Simulation summary

| compound | space group | system | theory | remark | V/N [Å³ per atom] | lab value |
|---|---|---|---|---|---|---|
| C23H12F3NO6S4 | P-1 | - | PET-OMat-S+D3(BJ) (machine-learned potential) | - | 11 | volume = 12.19 Å³/atom (300 K, diffraction) |
| InBiO4 | Cmcm | - | mBEEF | - | 16 | - |
| NpSi2 | C2/c | +2.4% uniaxial strain along [010] | MACE-MPA-0 (machine-learned potential) | - | 19 | - |
| Hf2Pt2GaBi | P-4m2 | - | BLYP | - | 23 | - |
| MgCdHgSe3 | C2221 | - | PBEsol+D3(BJ) | doubtful: this method may have relaxed the cell to another structure than the given one | 27 | - |
| Fe7Ni | Pmmm | -2.25% biaxial strain in the (001) plane | EAM (force field) | - | 11 | - |
| Ga7P2As4Sb | R3m | at 4 GPa | GFN1-xTB (tight binding) | - | 23 | - |
| La12Zn3Al | P4/mmm | - | HSE06 | - | 31 | - |
| LiAgCuTaTe4 | P222 | - | PET-OMAD-S (machine-learned potential) | - | 30 | - |
| ordered Mg0.5Hg0.5Te | Pmn21 | -0.75% uniaxial strain along [010] | PET-OMAD-S (machine-learned potential) | - | 34 | - |
| Ni8Li | I4/mmm | - | HSE06 | - | 11 | - |
| RbAgHgSe2 | I-4m2 | - | mBEEF | - | 29 | - |
| LiNbO3-type ZnSnO3 | - | -0.75% biaxial strain in the (11-20) plane | r²SCAN | - | 11 | - |
| AlSbO4 | Cmcm | - | SevenNet-l3i5 (machine-learned potential) | - | 12 | - |
| Mg4Pb | P-3m1 | - | r²SCAN-L | - | 24 | - |
| Au3In2 | P-3m1 | - | PBEsol | - | 21 | - |
| Zr2Ni2Cu | C2/c | - | EAM (force field) | - | 15 | - |
| Hf2TaWCr8 | P-4m2 | - | PBEsol | - | 14 | - |
| Y4PdCu2Zn | R-3m | - | PBEsol | - | 21 | - |
| ordered GaP0.5As0.5 | R-3m | - | PBEsol | - | 22 | - |
| K2BaIrO5 | Immm | - | PBEsol | - | 16 | - |
| MgCdS2 | P4/mmm | - | LDA | - | 18 | - |
| LiCoSe2 | R-3m | - | HSE03 | - | 17 | - |
| tetradymite-type Sb2SeTe2 | - | -3% biaxial strain in the (11-20) plane | rev-vdW-DF2 | - | 30 | unstrained Sb2SeTe2 (R-3m): volume = 30.32 Å³/atom (302 K, diffraction) |